L12 Ni<sub>3</sub>Co / r2SCAN / formation energy from the elements 0.03 eV atom⁻¹
Si<sub>28</sub>B<sub>4</sub>C<sub>31</sub> (space group P-43m, #215) / r2SCAN / formation energy from the elements -0.23 eV atom⁻¹
Sc<sub>7</sub>O<sub>2</sub>N<sub>5</sub> (space group C2/m, #12) / PBEsol / formation energy from the elements -2.46 eV atom⁻¹
Al<sub>11</sub>Cu<sub>5</sub>Li<sub>16</sub> (space group P-4m2, #115) / r2SCAN / formation energy from the elements -0.20 eV atom⁻¹
Al<sub>2</sub>CN (space group P-4m2, #115) / r2SCAN / formation energy from the elements -0.53 eV atom⁻¹
Cs<sub>8</sub>Sb (space group I4/m, #87) / r2SCAN / formation energy from the elements -0.17 eV atom⁻¹
Ba2CuMoO6 (space group Cmc21) / r2SCAN+U / formation energy from the elements -2.35 eV atom⁻¹
InSb2Se4Cl (space group C2/m) / r2SCAN / formation energy from the elements -0.56 eV atom⁻¹
TaS (space group P-6m2) / vdW-DF3-opt2 / formation energy from the elements -0.80 eV atom⁻¹
HgCuKSiTe<sub>4</sub> (space group P3<sub>1</sub>, #144) / r2SCAN / formation energy from the elements -0.38 eV atom⁻¹
FeCrO3 (space group R32) / r2SCAN+U / formation energy from the elements -2.02 eV atom⁻¹
MgYNaTeSe<sub>2</sub> (space group R3m, #160) / r2SCAN / formation energy from the elements -1.65 eV atom⁻¹
Cu<sub>4</sub>HfSc (space group P4/mmm, #123) / PBEsol / formation energy from the elements -0.20 eV atom⁻¹
monoclinic cobalt monogermanide (space group C2/m, #12) / PBEsol / formation energy from the elements -0.29 eV atom⁻¹
Mn2GeO6 (space group P42/mnm) / HSE06 / formation energy from the elements -1.65 eV atom⁻¹
FeSe2 (space group Pa-3) / LDA / formation energy from the elements -0.46 eV atom⁻¹; vs experiment: FeSe2 (Pnnm): formation enthalpy -0.376 eV per atom (give or take 0.052, at 298 K)